{"formula": "ordered Hg0.5Zn0.5Cl2", "sg": "I-4, tetragonal", "xc": "r2SCAN meta-GGA", "ε∞ (r2SCAN)": 3.34}
{"formula": "LiIn2", "sg": "P-3m1", "xc": "r2SCAN meta-GGA", "ΔHf [eV/atom]": -0.19}
{"formula": "TiBe2B2", "sg": "P-3m1, trigonal", "xc": "r2SCAN meta-GGA", "magnetic moment [Bohr magnetons per atom]": 0.00}
{"formula": "Ge2PoO6", "sg": "P-31m, trigonal", "xc": "r2SCAN meta-GGA", "ε∞ (r2SCAN)": 5.16}
{"formula": "LiTlO2", "sg": "Fd-3m, cubic", "xc": "r2SCAN meta-GGA", "volume per atom [Å³ per atom]": 12.1}
{"formula": "sodium beryllium borate fluoride (NaBe2(BO3)F2)", "sg": "R32, rhombohedral", "xc": "r2SCAN meta-GGA", "magnetic moment [Bohr magnetons per atom]": 0.00}
{"formula": "GaAlSe2", "sg": "R3m", "xc": "an independent-particle absorption spectrum (r2SCAN+rVV10, shifted to HSE06's gap)", "birefringence at 589 nm": 0.017, "refractive index at a wavelength of 589 nm": 2.76, "computed blueshift of the optical absorption onset from the electronic band gap [eV]": 0.70}
{"formula": "RhTeCl", "sg": "C2/m", "xc": "r2SCAN, of the electrons alone", "n_max − n_min": 0.778, "n": 3.114}
{"formula": "Pd5SiBi", "sg": "P4/mmm, tetragonal", "xc": "DFT (PBEsol)", "resistivity ρ at 300 K [uOhm cm]": 21.8}
{"formula": "NbRu", "sg": "P4/mmm, tetragonal", "measured": "volume 15.21 Å³/atom (diffraction)", "xc": "r2SCAN meta-GGA", "volume per atom [Å³ per atom]": 15.8}
{"formula": "Li2BeSi", "sg": "R-3m, rhombohedral", "xc": "r2SCAN meta-GGA", "phonon contribution to the resistivity at T = 300 K along the best-conducting axis [uOhm cm]": 20.70, "maximum-to-minimum directional resistivity ratio": 23.06, "electrical resistivity due to phonon scattering at 77 K, calculated with Ziman's formula and the r2SCAN functional [uOhm cm]": 2.57, "temperature coefficient of the phonon-limited resistivity at 300 K in r2SCAN [% per K]": 0.46, "r2SCAN Drude scattering time τ at 300 K [fs]": 23.0, "unscreened plasma frequency ωp from the r²SCAN functional [eV]": 2.64}
{"formula": "diniobium pentoxide (Nb2O5)", "sg": "C2, monoclinic", "measured": "Nb2O5 (amorphous): static permittivity 40", "xc": "DFT (PBEsol)", "low-frequency dielectric constant": 60.8}
{"formula": "Sn2WO5", "sg": "C2/m, monoclinic", "xc": "r2SCAN with independent particles and HSE06's gap, at 589 nm", "birefringence at 589 nm (if below the direct band gap)": 0.156, "refractive index at 589 nm (for photon energies below the direct gap)": 2.26}
{"formula": "Hg2BOF3", "sg": "Pm, monoclinic", "xc": "r2SCAN+rVV10", "magnetic moment [Bohr magnetons per atom]": 0.00}
{"formula": "CuPt2S4", "sg": "P2/m", "xc": "r2SCAN meta-GGA", "ρ [g/cm3]": 7.71, "formation energy with respect to competing phases [meV/atom]": -10, "energy of cohesion [eV/atom]": 4.31}
{"formula": "Mn3Pt", "sg": "I4/mmm, tetragonal", "xc": "r2SCAN meta-GGA", "magnetic moment [Bohr magnetons per atom]": 0.00}